DFT results

Cr2NbO6 [P42/mnm] / r2SCAN meta-GGA / V/N: 10 Å³ per atom
hexagonal ditantalum nitride [#162] / DFT (PBEsol) / net spin moment: 0.0 Bohr magnetons per atom
triclinic Ge2 Mn13 [#2] / r2SCAN meta-GGA / heat of formation: 0.0 eV per atom
monoclinic LaNbO4 (lanthanum niobate) [#14] / r2SCAN meta-GGA / bulk modulus B_0: 91 GPa; vs measured: LaNbO4 (C2/c): bulk modulus 111 GPa (high-pressure study to 3.3 GPa)
tetragonal Ge1 In4 Sb2 Te1 [#121] / HSE06 hybrid DFT / computed minimum direct energy gap: 0.38 eV / computed electronic band gap E_g with SOC included: 0.15 eV
orthorhombic As2 Ca1 Cu1 [#62] / r2SCAN meta-GGA / heat of formation: -0.7 eV per atom
triclinic Co2 Ni13 [#2] / DFT (PBEsol) / V/N: 10 Å³ per atom
triclinic As12 Be8 P4 Sn7 Ti1 [#1], (01-1) surface / r2SCAN meta-GGA (remark: may be polar) / γ_surf: 0.9 J m⁻²
hexagonal Ag2 Pa1 [#191], (11-22) surface / r2SCAN+rVV10 / γ_surf: 1.7 J m⁻²
MoN2 [P-6m2], interstitial Mg / r2SCAN meta-GGA (remark: may include the filling of a band) / binding energy of an extra magnesium atom to the host lattice: -5.11 eV / insertion voltage V_ins (one Mg atom added): -2.55 V
cubic Lu2 Mg1 Te4 [#227] / r2SCAN+rVV10 / V/N: 33 Å³ per atom
BaSc2Te4 [Pnma] / r2SCAN+rVV10 / net spin moment: 0.0 Bohr magnetons per atom
spinel magnesium indium sulfide, (100) surface / r2SCAN+rVV10 (remark: may be polar) / γ_surf: 0.9 J m⁻²
monoclinic Ag2 Ga2 S3 Se1 [#5] / r2SCAN meta-GGA / shear modulus: 19 GPa / Young modulus: 52 GPa
trigonal MnSb2O6 (manganese antimonate) [#150], neutral O vacancy, oxygen-rich environment / r2SCAN+U / formation enthalpy: 3.7 eV
monoclinic Mo1 N2 Y1 [#12], (101) surface / r2SCAN meta-GGA / WF: 2.3 eV
trigonal Ir3 Si2 [#164], Cl in an interstitial position / r2SCAN meta-GGA / relaxation volume of one Cl interstitial: 15.2 Å3 / ΔM_tot of the cell on adding one Cl atom: 0.00 μB
orthorhombic B1 W3 [#63] / r2SCAN meta-GGA / surface energy of the easiest face's energetically favored termination at the upper limit of the B chemical potential: 3.02 J m⁻² / work function of the most stable termination of the lowest-energy surface in the B-rich limit: 4.82 eV
Ba8Sr23MgO32 [Pmmm] / PBE0 / computed band gap E_g: 4.7 eV
orthorhombic Ga1 Ge1 K1 Se4 [#58] / r2SCAN+rVV10 / crystal elongation from the Wulff construction: 2.811 / Wulff shape flatness: 1.02 / percentage of total facet area from the dominant form in the equilibrium morphology: 57 % / Wulff-averaged surface energy: 0.28 J m⁻² / formation energy of a 5 nm nanoparticle: -0.722 eV per atom / sphericity (Wulff construction): 0.81
orthorhombic Ba1 O4 Sm2 [#62], (001) surface / r2SCAN+rVV10 (remark: 4f levels left out) / semi-local DFT electron affinity (EA): 1.45 eV / semilocal ionization energy: 5.08 eV
orthorhombic Gd2 O5 Zr1 [#62] / HSE06 hybrid DFT / computed minimum direct energy gap: 5.43 eV
hexagonal Ba3 N1 Sn1 [#194] / r2SCAN meta-GGA / V/N: 35 Å³ per atom
BaRh3As2 [C2/m], (001) surface / RPBE / hydrogen adsorption energy calculated with the RPBE functional: -0.09 eV / E_ads of CH3 (RPBE): 0.68 eV / E_ads(H) − E_ads(CH3) (RPBE): -0.78 eV